Calculated properties

We ran HSE06@PBE on MgCdSn2O6 [R3] (+2% biaxial strain in the (0001) plane) and found that its calculated smallest valence-to-conduction band gap at the same k-point is 2.980 eV.

We ran PBE on HfZr3O8 [P-4m2] (remark: doubtful) and found that its hole effective mass mh* harmonically averaged over directions is 1.311 m0.

When monoclinic Li₄CuCoO₄ [P2/m, monoclinic] is calculated with PBE, the largest local spin magnetic moment μ_spin is 0.979 Bohr magnetons.

We ran rev-vdW-DF2 on monoclinic Sn₃SO₆ [P2₁/m, monoclinic] (remark: doubtful) and found that its hole effective mass mh* harmonically averaged over directions is 1.726 m0.

We ran PBE on cubic Ti (titanium) [Fm3̄m, cubic] (-3% biaxial strain in the (110) plane) and found that its mass per unit volume is 4.729 g/cc, its average nearest-neighbor distance ⟨dNN⟩ is 2.818 Å, its d_min(Ti–first shell) is 2.818 Å, its longest Ti–neighbour distance in the first coordination sphere is 2.993 Å and its out-of-plane strain normal to (110) is 3.019 %. In experiments on unstrained Ti (P63/mmc), the density is 4.5 g/cm³ (298 K).

We ran CHGNet 0.3.0+D3(BJ) (machine-learned potential) on monoclinic LiNbO₃ (LN) [C2/m, monoclinic] (-2.25% biaxial strain in the (010) plane) and found that its volume is 11.5 Å³ per atom. In the lab, unstrained LiNbO3 (R3c) shows a volume of 10.62 Å³/atom (diffraction).

When rhombohedral PbSiAs₂ [R3m, rhombohedral] (+1.5% biaxial strain in the (0001) plane) is calculated with LDA, the lowest Γ-point phonon frequency excluding acoustic modes (imaginary reported as negative) is 46.08 cm^-1.

When SrTi2SnO6 [P4/mmm] is calculated with SevenNet-l3i5 (machine-learned potential), the volume is 12.3 Å³ per atom.